Computed values

With GGA-PBE, we obtain for cubic PTO [No. 221] a GH of 90.84 GPa, a Young's modulus (Voigt–Reuss–Hill average) of 232.0 GPa, a C11 of 284.4 GPa, a C12 of 118.0 GPa and a C44 of 96.30 GPa. When PbTiO3 (Pm-3m) is measured, the C11 is 234 GPa (cubic paraelectric, 783 K) and the C44 is 62 GPa (cubic paraelectric, 783 K). When PbTiO3 (P4mm) is measured, the Young's modulus is 81 GPa (298 K).

With PET-MAD-S 1.6 (machine-learned potential), we obtain for Ge2ZrHfO6 [Pmm2] (at 3 GPa) an atomic volume of 14 Å³ per atom.

With MACE-MPA-0 (machine-learned potential), we obtain for AlN (aluminum nitride) [No. 225] (under +2.4% shear between [001] and [110]) an E(ε) − E(0) of 4.361 meV/atom and a shearing stress of 7.029 GPa.

With GGA-PBE, we obtain for KCuO [No. 216] an atomic volume of 17 Å³ per atom. Experiment gives KCuO (I-4m2) a volume of 19.82 Å³/atom (diffraction).

Calculations on PtNi3Si4 [No. 6] with GGA-PBEsol yield an atomic volume of 13 Å³ per atom.

Calculations on rocksalt tin arsenide [No. 225] (under +2.4% shear between [110] and [001]) with LDA (VWN) yield a ⟨vF⟩ of 14.30 10⁵ m/s.

Calculations on CoRh [P-6m2] (on the lattice of CoFe) with GGA-PBE (remark: doubtful) yield a magnetization M of 0.7 μ_B/atom.

With optB86b-vdW, we obtain for Ge5C3 [P3m1] (at 4 GPa) a density of states N(E) averaged over approximately EF ± 0.2 eV of 0.324 states/eV per atom.

With GGA-PBEsol, we obtain for HfTiNb2N4 [No. 10] (-0.5% uniaxial deformation along [001]) an atomic volume of 10 Å³ per atom.

Calculations on TiWSi4 [No. 38] ((001)-plane biaxial strain: +1.6%) with GGA-PBE yield an atomic volume of 14 Å³ per atom.

With PET-OMat-S (machine-learned potential), we obtain for In4ScBAs5N [P3m1] an atomic volume of 25 Å³ per atom.

Calculations on Ti3SeS2 [No. 187] with GGA-PBEsol yield a computed band gap Eg of 0.0 eV.

Calculations on Mg3Ag13 [No. 99] ((001)-plane biaxial strain: -1%) with GGA-PBEsol yield an atomic volume of 17 Å³ per atom.

With PET-OMat-S (machine-learned potential), we obtain for ordered Mg0.75Hg0.25 [No. 221] a speed of sound (longitudinal, polycrystalline) of 3.377 km s⁻¹, a speed of sound (shear waves, polycrystal) of 1.615 km s⁻¹ and a Debye temperature from elastic constants of 194.9 K.

Calculations on HfZr3Ti2N6 [P-3m1] (+3% uniaxial strain along [11-20]) with GGA-PBEsol yield an average transverse strain of -0.761 %.

With GGA-PBE, we obtain for AgV2Sb3 [P-4m2] (on the lattice of AgHf2Sb3) a largest local spin magnetic moment μ_spin of 1.287 μB.

With MACE-MPA-0 (machine-learned potential), we obtain for TiMoRu6 [P-6m2] (remark: without LO-TO splitting) a highest Γ-point phonon frequency of 199 cm^-1.

Calculations on Sn4S5Se3 [Cm] (-2.4% biaxial strain in the (001) plane) with GGA-PBEsol yield an E(ε) − E(0) of 9.209 meV/atom and a mean in-plane stress σ∥ (positive = tensile) of -2.603 GPa.

With GGA-PBE, we obtain for Sr2PbO4 (strontium orthoplumbate) [No. 55] an atomic volume of 16 Å³ per atom. Measurements on Sr2PbO4 (Pbam) find a volume of 15.47 Å³/atom (diffraction).

With GGA-PBE, we obtain for NbBGe2 [R3m] (remark: doubtful: it includes the strain energy of another functional's geometry) a formation energy of 0.2 eV per atom.

Calculations on Cu2PF [No. 166] with GGA-PBEsol yield a formation energy of -0.5 eV per atom.

With LAK, we obtain for WNiCuAl [No. 99] (in the TiNiCuAl lattice) a density of states N(E) averaged over approximately EF ± 0.2 eV of 0.550 states/eV per atom and a ⟨vF⟩ of 4.694 10⁵ m/s.

With GGA-PBE, we obtain for HfZr2SiO8 [No. 25] a formation energy of -3.0 eV per atom.

With GGA-PBE, we obtain for Ga3AlP2As2 [No. 8] (-1.5% uniaxial deformation along [001]) an E(ε) − E(0) of 1.826 meV/atom and a uniaxial stress σ (positive in tension) of -1.754 GPa.